DFT results

## monoclinic C1 Ge1 Si8 Sn6 (Cm), uniaxially strained by +0.8% along [001]
PBE results
calculated band gap: 0.00 eV

## trigonal Al1 As3 Ga1 In1 (P3m1), uniaxially strained by -0.75% along [11-20]
PBEsol0 results
calculated band gap: 1.22 eV

## hexagonal Cr1 Lu2 N2 O2 (P-6m2), at 3 gigapascals
MS2 results
calculated band gap: 0.00 eV

## W3MoO12 (P4mm), -0.75% biaxial strain in the (001) plane
PBEsol results
calculated band gap: 0.15 eV

## MgSnP2 (I-42d)
LDA results
calculated band gap: 0.99 eV

## orthorhombic Ga1 In2 Sb3 (Imm2)
r2SCAN results
remark: doubtful: the gap is so narrow that the bands may be crossed or inverted
calculated band gap: 0.13 eV

## hexagonal titanium monosilicide (TiSi) (P63/mmc)
TPSS results
calculated band gap: 0.00 eV
experiment: TiSi (Pnma): band gap = 0 eV (metallic, no gap)

## tetragonal Ge3 La1 Rh1 (I4mm), (110) biaxial strain, ε∥ = +3%, ε⊥ = 0
optB88-vdW results
calculated band gap: 0.00 eV
experiment: unstrained Ge3 La1 Rh1 (I4mm): band gap = 0 eV (a metal, no gap)

## Br2 Hf1 N2 Zr1, ultrathin sheet
PBEsol results
calculated band gap: 1.77 eV

## tetragonal hafnium zirconate (HfZrO4) (P-4m2), uniaxially strained by +2.4% along [001]
HSE06@PBE results
calculated band gap: 6.38 eV

## orthorhombic Ge1 O8 Si1 W2 (Pmmm)
rev-vdW-DF2 results
calculated band gap: 0.00 eV

## trigonal Mo1 S1 Te3 W1 (P3m1), -2.4% equibiaxial strain in (0001)
r2SCAN results
calculated band gap: 0.60 eV